DFT results

triclinic Pr2Mn4Co13 (P1, #1), spin-unpolarized by r²SCAN → mean atomic volume 12.3 A^3/atom
rhombohedral Li3Pd3Tl2 (R3m, #160), (0001) facet by r²SCAN → DFT-r2SCAN adsorption energy of atomic oxygen -0.44 eV, adsorption energy of CO calculated with the r²SCAN functional -1.37 eV, E_ads(O) − E_ads(CO) (r²SCAN) 0.926 eV
orthorhombic Y5Ni2Te2 (Cmcm, #63), (001) facet, spin-unpolarized by r²SCAN → workfunction 3.72 eV
monoclinic TlIn3S5 (C2/m, #12) by a fit to the RPA's screening (on r2SCAN's bands) → inverse screening radius 1.23 Å⁻¹
monoclinic Ca2TaMoO6 (P21/c, #14), (010) facet by r²SCAN → E_surf 1.54 J m⁻²
TiSiO4 (F-43m), In on Ti's site by the study of a defect (r2SCAN, against HSE06's band edges, with one trapped carrier's self-interaction removed) → formation energy of the defect with the Fermi level at mid-gap, under growth conditions that favour it 1.50 eV
zirconium thallium carbide MAX phase by r²SCAN → elongation of the Wulff shape 1.04, Wulff shape flatness 1, proportion of the equilibrium particle surface occupied by the dominant facet type 46 %, weighted surface energy γ̄ (Wulff shape) 1.76 J m⁻², E_form (5 nm NP) -0.492 eV/atom, sphericity of the equilibrium crystal shape 0.93
trigonal AgPd2Se3 (P-3m1, #164) by r²SCAN → theoretical density 7.52 g/cm3, formation energy with respect to competing phases 2 meV per atom, E_coh per atom 3.43 eV/atom
rhombohedral Zr3N2 (R-3c, #167) by r²SCAN → magnetic moment 0.00 μB per atom
tetragonal Pd4Cu5 (I4/mmm, #139) by r²SCAN → B_0 172 GPa
monoclinic Ba2Cu2S3 (C2/m, #12), H_{i} center by r2SCAN+rVV10, against HSE06's band edges → formation energy of H_i⁺ at the VBM 0.90 eV
orthorhombic Ca2Rh2As (Fdd2, #43) by r2SCAN+rVV10 → magnetic moment 0.00 μB per atom
hexagonal PaAu2 (P6/mmm, #191), (11-22) facet by r2SCAN+rVV10 → E_surf 1.74 J m⁻²
orthorhombic ZrMnFe (Cmcm, #63) by r²SCAN → site magnetic moment (max.) 2.85 μB, magnetisation μ_0M 0.00 T, Fermi-level spin polarization magnitude 0.00 %, energy by which FM order is favored over the best competing order -8 meV per magnetic atom
TaSe (R-3m) by r2SCAN+D4 → shear modulus 24 GPa, elastic modulus 63 GPa
trigonal K3ScV2O8 (P-3m1, #164) by r²SCAN → high-frequency dielectric constant ε_∞ (r2SCAN) 3.41
orthorhombic Nb5Co (Cmmm, #65), (010) facet by r²SCAN (remark: on the NbCo side of (010), O nearest to Nb, H to Co) → r2SCAN H2O* dissociation barrier 0.20 eV
triclinic Dy2Te5O13 (P-1, #2) by r2SCAN+rVV10 → exfoliation energy per unit area 47.54 meV/Å^2
monoclinic Mg17GaAl11 (Cm, #8) by r²SCAN → magnetic moment 0.00 μB per atom
cubic Ni7Ru (Fm-3m, #225) by OFR2 → site magnetic moment (max.) 0.85 μB, magnetisation μ_0M 0.69 T, Fermi-level spin polarization magnitude 43 %, energy by which FM order is favored over the best competing order 22 meV per magnetic atom
monoclinic Hf5TiN5 (C2/m, #12), (010) facet by RPBE → DFT (RPBE) adsorption energy for H* -0.44 eV, RPBE adsorption energy of OH -1.588 eV, E_ads(H) − E_ads(OH) (RPBE) 1.15 eV
orthorhombic AlTaO4 (aluminum tantalate) (Pbcn, #60) by r²SCAN → mean atomic volume 10.0 A^3/atom; vs experiment: volume = 10.06 Å³/atom (diffraction)
cubic Hf4RuCu (F-43m, #216) by r²SCAN → formation energy -0.29 eV/atom
orthorhombic ordered MoTe0.5Se1.5 (Cmce, #64), (001) facet by r2SCAN+D4 → ionisation energy 5.21 eV